Calculated properties

MgYCu2 (Fm-3m) was studied in PET-OMat-S (machine-learned potential), where its average volume per atom equals 18.3 A^3/atom.
monoclinic Rb₂Na₃Br₅ (C2/m, No. 12) was studied in PET-MAD-S 1.6+D3(BJ) (machine-learned potential), where its average volume per atom equals 31.6 A^3/atom.
Within r²SCAN, tetragonal Ti₈ZnC₄ (I4/m, No. 87) is found to have an average volume per atom of 13.4 A^3/atom.
C2H8CdI2N4O2 (P21/c) was studied in SevenNet-l3i5+D3(BJ) (machine-learned potential), where its average volume per atom equals 13.3 A^3/atom.
monoclinic MgZnMo₂O₈ (P2, No. 3) was studied in PET-OMat-S (machine-learned potential), where its average volume per atom equals 11.3 A^3/atom.
P (Immm) (at 4 GPa) was studied in vdW-DF-cx, where its average volume per atom equals 14.2 A^3/atom. Experimentally, P (Cmce) at ambient pressure has a volume of 19.03 Å³/atom (293 K, diffraction).
Within GGA-PBEsol, GeSiO4 (P-421m) is found to have an average volume per atom of 8.7 A^3/atom.
Within MACE-MPA-0 (machine-learned potential), Pd5Au (Cmmm) is found to have an average volume per atom of 16.0 A^3/atom.
As2WTe3 (P-3m1) was studied in r2SCAN+rVV10, where its average volume per atom equals 24.7 A^3/atom.
Within r²SCAN, HfAu5Zn4 (P4/mmm) (-2% biaxial strain in the (001) plane) is found to have an average volume per atom of 16.2 A^3/atom.
MgY3Sn2 (P4/mmm) was studied in r²SCAN, where its average volume per atom equals 26.9 A^3/atom.
orthorhombic BAl₃P₂As₂ (Cmm2, No. 35) was studied in r²SCAN, where its average volume per atom equals 19.2 A^3/atom.